Lattice constant a: theory against experiment

HoRh (Pm-3m): calculated: PBE0 3.383 Å; HSE06 3.382 Å; LDA 3.319 Å; PBEsol 3.355 Å; r2SCAN 3.38 Å | lab: 3.387 Å (CsCl type)
alpha-Sr3(PO4)2: calculated: HSE06 5.409 Å; LAK 5.414 Å; PBEsol 5.367 Å; r2SCAN 5.393 Å; PBE 5.457 Å | lab: 5.389 Å (rhombohedral, hexagonal axes); 5.39 Å (single crystal, single-crystal diffraction); 5.388 Å (palmierite); 5.378 Å (diffraction)
CaPbF6 (Fm-3m): calculated: r2SCAN 8.622 Å | lab: 8.476 Å (diffraction)
hexagonal TbH3O3 (P63/m): calculated: PBEsol 6.284 Å | lab: 6.315 Å; 6.28 Å (hexagonal)
CdSb2O6 (P-31m): calculated: r2SCAN 5.264 Å; PBEsol 5.279 Å | lab: 5.231 Å (PbSb2O6 type); 5.24 Å (powder XRD); 5.24 Å (powder XRD); 5.24 Å (PbSb2O6 type)
Rb2KMnF6 (I4/mmm): calculated: PBE+U 6.29 Å | lab: 6.101 Å (subcell; extra reflections indicate a superstructure, X-ray powder diffraction)
NdNi4B (P6/mmm): calculated: PBE 5.049 Å | lab: 5.043 Å (diffraction); 5.054 Å (298 K)
Sc2Ir5NiB2 (P4/mbm): calculated: PBE 9.378 Å | lab: 9.221 Å (298 K)
Ag5Zn8 (I-43m): calculated: PBEsol 9.227 Å | lab: 9.341 Å (γ-brass); 9.34 Å (γ, cI52); 9.341 Å (gamma-brass type (D8_2)); 9.351 Å (D8_2)
CeN (Fm-3m): calculated: HSE06 5.183 Å; PBE0 5.19 Å; r2SCAN 5.037 Å; PBE 5.053 Å; PBEsol 4.989 Å | lab: 5.023 Å (NaCl type)
BaPdSn3 (I4mm): calculated: r2SCAN 4.925 Å | lab: 4.879 Å (X-ray powder diffraction)
NaSn2As2 (R-3m): calculated: r2SCAN 4.027 Å; PBE 4.062 Å; rev-vdW-DF2 4.05 Å; PBEsol 4.004 Å | lab: 4.006 Å (diffraction); 4 Å (rhombohedral layered Zintl phase, hexagonal setting, powder XRD); 4.004 Å (trigonal layered, SnAs bilayers, hexagonal setting, powder XRD)